Formula; Space group; System; Functional; Remark; Result; measured
Ni2SiO4; Fd-3m; -; vdW-DF-cx; -; largest spin moment on one atom 1.562 μB; Ni2SiO4 (Pnma): ordered moment = 2.08 μB (for Ni, 2 K, neutron powder diffraction)
NiSeO₄ (nickel selenate); Cmcm; -; r2SCAN meta-GGA; -; largest spin moment on one atom 1.705 μB; -
titanite-type CaGe₂O₅; C2/c; Re_Ca center, 16.7% Re; DD-RSH-CAM; doubtful: the result may have an error that comes from the set-up or the analysis; largest spin moment on one atom 1.828 μB; -
Cu₂CoSiO₅; C2/m; -; AM05+U; -; largest spin moment on one atom 2.710 μB; -
CeTe₂ (cerium ditelluride); P4/nmm; v_Te⁰ center (8-fold site), 24-atom cell; PBEsol+SOC; -; "largest spin moment on one atom 0.651 μB; largest orbital moment on one atom, in size 0.981 μB"; -
MoGaO4; I41md; -; DFT-LDA; doubtful: the moment doesn't fit the electron count, so bands are partly filled on this k-mesh; largest spin moment on one atom 0.456 μB; -
HfVSi₂O₇; C2; -; HLE17; -; largest spin moment on one atom 2.769 μB; -
ThCrS₃ (1 0 0); Pnma; 3.5 Å film; DFT (PBEsol); not the ground state; largest spin moment on one atom 3.321 μB; -
RbKAuSb; P2₁/m; v_K⁰ center, 32-atom cell; HSE06 hybrid DFT; doubtful: the result may have an error that comes from the set-up or the analysis; largest spin moment on one atom 0.134 μB; -
Ba₂CuP₂O₈; -; (001)-oriented film, about 13 Å thick, with S for the outermost O; r2SCAN meta-GGA; -; largest spin moment on one atom 0.620 μB; -
Mg₁₅ReC₂₄; Cm; -; MS1; doubtful: the moment doesn't fit the electron count, so bands are partly filled on this k-mesh; largest spin moment on one atom 0.366 μB; -
Co2P2O7; P21/c; (010) surface, 9.7 Å film; r²SCAN+rVV10; not the ground state; largest spin moment on one atom 2.651 μB; -
Ca₂MnBiO₆ (0 1 0); C2/m; 5.6 Å film; HSE06 hybrid DFT; not the ground state; largest spin moment on one atom 1.956 μB; -
KScRu₂O₆; Imm2; -; HSEsol; -; largest spin moment on one atom 1.195 μB; -
AgFeI₄; I4̄; -; PBEsol+SOC; "not the ground state; doubtful: the moment doesn't fit the electron count, so bands are partly filled on this k-mesh"; "largest spin moment on one atom 3.452 μB; largest orbital moment on one atom, in size 0.123 μB"; -
MnCr₂GeTe₆; R3; -; HSE06 hybrid DFT; -; largest spin moment on one atom 4.054 μB; -